Simulation summary

Mo3Ni (Pm-3n); HSE06; compression modulus: 276 GPa
RbSnS2F (P21/m); PET-MAD-S 1.6 (machine-learned potential); lowest zone-center optical phonon frequency (negative if imaginary): 28.72 cm⁻¹
SrZnSbH (P3m1); TASK; computed minimum direct energy gap: 2.381 eV
PdNb2Se6 (C2/m), on the lattice of PdNb2S6; rVV10; DOS within ~0.2 eV of E_F: 0.233 states/eV per atom
AuGeSiP3 (Cm); HSE06; V/N: 20 Å³/atom
ordered TlGaS1.5Te0.5 (P3m1), at 1.5 GPa; HSE06+D3(BJ); computed band gap E_g: 0.7 eV
HfTa3C4 (Pm-3m); PET-OMat-S (machine-learned potential); lowest zone-center optical phonon frequency (negative if imaginary): 146.9 cm⁻¹
BaLaNi2As2 (P-3m1); SevenNet-l3i5 (machine-learned potential) (remark: without LO-TO splitting); top zone-centre optical mode: 161 cm⁻¹
Pb2Cl5F (I4mm); HISS (remark: doubtful: it includes the strain energy of another functional's geometry); ΔH_mix relative to PbF3 (Fm-3m) and PbCl3 (Fm-3m): -6.982 meV/atom
TiPt5P (P4/mmm), +1.5% shear strain between [110] and [001]; MACE-MPA-0 (machine-learned potential); energy difference ΔE with respect to the unstrained lattice: 0.540 meV/atom; shearing stress: 0.748 GPa
InBNAs (R3m); HSE06 (remark: doubtful: it includes the strain energy of another functional's geometry); ΔE_f: -0.1 eV per atom
Na3AuC4N4 (R3c); PBEsol; compression modulus: 21 GPa
Ru3CuAl4 (P4/mmm); LDA; DOS within ~0.2 eV of E_F: 0.355 states/eV per atom
HfPd5 (Cmmm); PET-OMat-S (machine-learned potential); lowest zone-center optical phonon frequency (negative if imaginary): 105.6 cm⁻¹
L12 NbCo3 (Pm-3m); PET-OMat-S (machine-learned potential); V/N: 12 Å³/atom
YCuSe2 (C2/m); PET-OMAD-S (machine-learned potential); compression modulus: 54 GPa
TaNb5S6 (P-31m), +2% biaxial strain in the (0001) plane; r2SCAN+SOC; V/N: 16 Å³/atom
BeZn3S4 (R3m), +2.4% uniaxial strain along [1-100], other dimensions held; PBE0; computed minimum direct energy gap: 4.356 eV
LuRh2PtB (P4/mmm); PBEsol; lowest zone-center optical phonon frequency (negative if imaginary): 87.16 cm⁻¹
VPd2Pt (P4/mmm); MACE-MPA-0 (machine-learned potential); V/N: 15 Å³/atom
PtNiGeSi (Pmm2), at 7.5 GPa; HSE06; computed band gap E_g: 0.0 eV
AlZr3 (Pmm2); PBEsol; V/N: 21 Å³/atom [experimental value: AlZr3 (Pm-3m): volume = 21.18 Å³/atom (diffraction)]
ordered W0.5Mo0.5Co (Cmmm); vdW-DF2; DOS within ~0.2 eV of E_F: 0.769 states/eV per atom; unscreened plasma energy averaged over polarisation directions: 5.992 eV; direction-averaged ρλ: 7.803 10⁻¹⁶ Ω m²
K2ThSnSeS3 (Pm); r²SCAN; lowest zone-center optical phonon frequency (negative if imaginary): -25.69 cm⁻¹; direction-averaged optical dielectric constant: 5.561; long-wavelength refractive index n_∞ averaged over polarisation directions: 2.358